r2SCAN run on FeCo4In5 in P4/mmm (remark: doubtful) finished: net magnetic moment μ = 0.6 μB per atom
r2SCAN+rVV10 run on RhMnNi2Se8 in C2/m, monoclinic (remark: not the ground state) finished: net magnetic moment μ = 0.2 μB per atom
r2SCAN run on MnSb4Se7 in C2/m, monoclinic, 120° spiral magnetic order finished: net magnetic moment μ = 0.0 μB per atom
PBEsol run on MoTlOF2 in P4/mmm, tetragonal (remark: doubtful) finished: net magnetic moment μ = 0.0 μB per atom
SOGGA run on Fe5Co6Ga in Cmmm, orthorhombic finished: net magnetic moment μ = 1.9 μB per atom
PBEsol run on NpMn2Si2 in P4/mmm, tetragonal finished: net magnetic moment μ = 0.7 μB per atom
HSE06 run on Ca3NiTiO6 in R-3c, rhombohedral finished: net magnetic moment μ = 0.2 μB per atom
PBEsol run on Sr2NiWO6 in I4/m, -1% uniaxial strain along [001] finished: net magnetic moment μ = 0.2 μB per atom
HSE06 run on RbCrS2O8 in P-3, trigonal, strained +1.2% in shear between [0001] and [1-100] finished: net magnetic moment μ = 0.2 μB per atom [measured: unstrained RbCrS2O8 (P-3): saturation moment per atom 0.25 μB (powder, 1.8 K, magnetisation against field)]
HSE06 run on RhCo3 in P-6m2, hexagonal finished: net magnetic moment μ = 1.6 μB per atom
PBEsol run on Co2NiPd3 in P3m1, trigonal finished: net magnetic moment μ = 0.9 μB per atom
r2SCAN run on CaV3O6 in R3m, rhombohedral finished: net magnetic moment μ = 0.5 μB per atom
N12 run on MnAs2O6 in P-31m, trigonal, using the MnSb2O6 cell parameters finished: net magnetic moment μ = 0.6 μB per atom
HSE06 run on MgMnCoPt in F-43m finished: net magnetic moment μ = 1.4 μB per atom
LDA run on U4ReOsAl6 in P-3m1, trigonal, uniaxial [0001] strain of +1.5% finished: net magnetic moment μ = 0.6 μB per atom
PBEsol+SOC run on Ti3MnFe2 in P4/mmm, tetragonal (remark: doubtful) finished: net magnetic moment μ = 0.1 μB per atom
PBEsol run on Mn6S4SeTe in Cm, monoclinic, uniaxial [001] strain of +0.5% (remark: not the ground state) finished: net magnetic moment μ = 2.3 μB per atom
WC run on Co2GaGe in Fm-3m, cubic, uniaxial [111] strain of +0.75% finished: net magnetic moment μ = 0.3 μB per atom
MGGAC run on ZrAl3-type MnPd3, biaxially strained by +2% in the (100) plane finished: net magnetic moment μ = 1.3 μB per atom
HSE06 run on MnIn in P4/mmm, tetragonal finished: net magnetic moment μ = 2.1 μB per atom
LDA run on Fe2PtCoNi4 in P4/mmm, tetragonal finished: net magnetic moment μ = 1.2 μB per atom
mBEEF run on Mn2Ge in P6_3/mmc, hexagonal, uniaxial [0001] strain of -1% finished: net magnetic moment μ = 2.1 μB per atom
PBEsol+U+SOC run on MnGe4Se5 in I4, tetragonal (remark: not the ground state) finished: net magnetic moment μ = 0.5 μB per atom
MS1 run on Mn6ZnGeN2 in P4/mmm, tetragonal (remark: doubtful: the cell isn't fully relaxed) finished: net magnetic moment μ = 1.9 μB per atom